Simulation summary

Formula  Space group  System  expt.  Method  Remark  Formation energy [eV atom⁻¹]
rhombohedral HfSiC2  R3m, No. 160  -  -  DFT-PBE  doubtful: it includes the strain energy of another functional's geometry  0.0
trigonal Sc2Ge2Se5  P-3m1, No. 164  -  -  PBE+rVV10L  -  -1.0
orthorhombic NbMo2WSe8  Pmm2, No. 25  -  -  optB88-vdW  doubtful: it includes the strain energy of another functional's geometry  -0.7
α-trisilicon tetranitride  -  -  formation enthalpy -828.7 kJ/mol, or -1.227 eV/atom (powder, 298.15 K, fluorine combustion calorimetry)  PBE+D3  doubtful: it includes the strain energy of another functional's geometry  -1.2
orthorhombic hafnium germanate (HfGeO4)  Cmmm, No. 65  -  -  BLYP  doubtful: it includes the strain energy of another functional's geometry  -2.6
orthorhombic NbCr2Ga  Ama2, No. 40  -  -  vdW-DF  doubtful: it includes the strain energy of another functional's geometry  0.1
monoclinic Hf6ZrTiN8  Cm, No. 8  -  -  DFT (r2SCAN)  doubtful: it includes the strain energy of another functional's geometry  -1.9
Bi3Sb5S6Se6  -  sheet  -  rVV10  -  -0.3
TiGePTe2  R3m  sheet, 1 layer  -  r2SCAN+D3(BJ)-ATM  -  -0.3
orthorhombic mercury(II) sulfate (HgSO4)  Pmn21, No. 31  ultrathin sheet, 1 monolayer  -  SevenNet-0+D3(BJ) (machine-learned potential)  -  -1.0
zinc-blende aluminium arsenide  F-43m, No. 216  -  formation enthalpy -27 kcal/mol  DFT-PBEsol  -  -0.4
orthorhombic PNbO4  Pna21, No. 33  -  -  DFT-PBEsol  -  -2.2
tetragonal InAl2PAs2  I-4m2, No. 119  -  -  revTPSS  doubtful: it includes the strain energy of another functional's geometry  -0.4
monoclinic GaAl5As6  C2/m, No. 12  -  -  SevenNet-0 (machine-learned potential)  -  -0.2
trigonal Hg2SSe  P3m1, No. 156  -  -  DFT (LDA)  doubtful: it includes the strain energy of another functional's geometry  -0.2
Mn3Sn  P63/mmc  -  -  MACE-MPA-0 (machine-learned potential)  -  0.1
Au2PbP2  Cmcm  -  -  DFT-PBEsol  -  -0.2
trigonal chromium antimony trisulfide (CrSbS3)  P3m1, No. 156  ultrathin sheet, 1 monolayer  -  MACE-MPA-0 (machine-learned potential)  doubtful: it includes the strain energy of another functional's geometry  -0.3
CsYZnTe3  Cmcm  -  -  DFT-PBE  -  -1.1
GaAlSe3  R3c  -  -  DFT-PBEsol  -  -0.6
RbSb2S4  P-1  -  -  DFT-PBE  -  -0.5
C14 ZrMn2  P63/mmc, No. 194  -  formation enthalpy -74.1 kJ/mol (powder, high-temperature direct synthesis calorimetry)  WC  doubtful: it includes the strain energy of another functional's geometry  -0.2
orthorhombic WMoSi4  Cmmm, No. 65  -  -  WC  doubtful: it includes the strain energy of another functional's geometry  -0.5
Pb4S2SeTe  P2/m  -  -  DFT-PBEsol  -  -0.6
trigonal TaNbN  P3m1, No. 156  -  -  PET-OMAD-S (machine-learned potential)  -  -1.0
trigonal YMoSe3  P3m1, No. 156  -  -  DFT (LDA)  doubtful: it includes the strain energy of another functional's geometry  -0.7
TiWAgCu2  I4mm  -  -  DFT (r2SCAN)  -  0.3
tetragonal HfTiSi2O8  I-4m2, No. 119  -  -  MS2  doubtful: it includes the strain energy of another functional's geometry  -3.2
orthorhombic LaSO  Cmce, No. 64  -  -  DFT-PBEsol  -  -2.7
cubic MgZnIn4S8  F-43m, No. 216  -  -  PBEsol+D3(BJ)  -  -0.9
K4AgAuSbAs  Cm  -  -  PET-MAD-S 1.6 (machine-learned potential)  -  -0.6
monoclinic Y3ScAl2N6  C2, No. 5  -  -  DFT-PBE  -  -1.3